Calculated properties

formula  space group  system  method  result  observed
aluminium monotelluride (AlTe)  P63/mmc  carriers: electrons  PBEsol, with HSE06's band energies  electron mobility from full matrix elements, along the best axis 99 cm²/(V s); electron mobility in the basal plane, where the crystal is tetragonal, trigonal or hexagonal 99 cm²/(V s); electron mobility along c, where the crystal is tetragonal, trigonal or hexagonal 80 cm²/(V s); weighted electron mobility, the mobility times the density-of-states mass to the power 3/2 190 cm²/(V s); momentum relaxation time of electrons 23 fs; size of the Seebeck coefficient with 10¹⁸ electrons per cm³, by that model 500 μV/K  -
Co1 K1 O2  P4/nmm  temperature: 300  Boltzmann equation in r2SCAN+U+rVV10  mean width of the phonons, as a share of their frequency, at 300 K by the Boltzmann equation in r2SCAN+U 1.80 %; share of the lattice thermal conductivity that is tunnelling between modes at 300 K by the Boltzmann equation in r2SCAN+U 2.00 %  -
F1 O7 Sn4(001) surface  Imm2  -  DFT-r2SCAN  surface energy 0.57 J/m²  -
Pb4 Se5 Sr1  I4/mmm  temperature: 600, bands: hse06, carriers: electrons, doping: 19  phonons at Γ and the response to a field (r2SCAN+rVV10)  static permittivity, as AMSET was given it 124.2; polar phonon's effective energy 18 meV  -
ordered Cs0.5K0.5MgHF2  Pmmm  -  r2SCAN+rVV10  net magnetic moment 0.00 μB per atom  -
Ga1 Hf7 O1  P3m1  -  DFT-r2SCAN  density 12.83 g/cm³; energy above competing phases 134 meV/atom; cohesive energy 6.27 eV/atom; states at Fermi level 0.60 per eV per atom  -
Au1 P1 S4 Zn1(001) surface  I-4  -  r2SCAN+rVV10  surface energy 0.54 J/m²  -
Rb2Cu2TiTe4  P42/mcm  -  r2SCAN+rVV10  volume 30.1 Å³ per atom  -
Al2 Cu2 Dy1  I4/mmm  -  DFT-PBEsol  bulk modulus 105 GPa  -
Lu3HfN4  Cmmm  -  DFT-r2SCAN  shear modulus 169 GPa; Young's modulus 402 GPa  -
cubic BaZrO3  Pm-3m  -  DFT-PBEsol  shear modulus 98 GPa; Young's modulus 245 GPa  shear modulus = 103 GPa, Young's modulus = 240.5 GPa (polycrystal, 96% dense, 298 K)
As2 Be1 Ge1  I-42d  temperature: 300, grain: 20  r2SCAN+rVV10  lattice thermal conductivity along c at 300 K by the Boltzmann equation in r2SCAN 45.87 W/(m K)  -